Simulation summary

C3Mg2N6Zn in C2/m, at 8 GPa by r2SCAN meta-GGA → maximum first-shell bond length around nitrogen 1.218 Å, volume change -7.639 %
CuNbZn in P-6m2 by DFT (PBEsol) → θ_D from elastic constants 396.3 K
wurtzite gallium(III) antimonide in P6_3mc by HSE06 hybrid DFT (remark: doubtful: it includes the strain energy of another functional's geometry) → energy difference ΔE with respect to the zincblende phase 11.05 meV/atom
ordered In0.5Al0.5Se in C2/c by r2SCAN meta-GGA (remark: without LO-TO splitting) → highest Γ-point phonon frequency 424 cm⁻¹
Ba2CdIn in Fm-3m by DFT (PBEsol) → cell volume per atom 36 Å³ per atom
Sn3SiGe4 in Cm, +3% uniaxial strain along [001] by GFN1-xTB (tight binding) → E(ε) − E(0) 4.351 meV/atom, uniaxial stress (+ tensile, − compressive) 1.662 GPa
Zn3Al in C2/m, +1% biaxial strain in the (010) plane by r2SCAN+D4 (remark: doubtful: the k-mesh, or the interpolation on it, may be too coarse) → E(ε) − E(0) 1.631 meV/atom, average in-plane normal stress (+ tensile, − compressive) 1.505 GPa
BaRh2Zn3 in P6/mmm by DFT (PBEsol) → cell volume per atom 18 Å³ per atom
BiIn2Sb in I-42d by HSE06 hybrid DFT → cell volume per atom 37 Å³ per atom
Br2Cl4Cs2Zr in C2/m by DFT (PBEsol) → calculated lowest direct bandgap 3.229 eV
ZnPtO3 in R3c by DFT (PBEsol) (remark: doubtful) → total (electronic + ionic) dielectric constant 15
ordered In0.25Al0.75P0.5Sb0.5 in Cm by SevenNet-0 (machine-learned potential) → lowest q = 0 optical phonon frequency ν_opt (minus sign if imaginary) 55.79 cm⁻¹
Ge6SSeTe4 in P3m1, -3% isotropic strain within the (0001) plane by rVV10 → lowest q = 0 optical phonon frequency ν_opt (minus sign if imaginary) 28.84 cm⁻¹
HgCd6SeTe6 in R3m by DFT (PBEsol) → bulk elastic modulus 42 GPa
strontium hafnium oxide (SrHfO3) in Cmcm, +2% (001) biaxial strain, out-of-plane dimension fixed by HSE06 hybrid DFT → calculated VBM–CBM gap 5.6 eV [experiment: unstrained SrHfO3 (cubic perovskite, Pm-3m): band gap = 6.1 eV]
NiAs-type niobium(II) sulfide by r2SCAN+SOC → cell volume per atom 16 Å³ per atom [experiment: volume = 15.42 Å³/atom (diffraction)]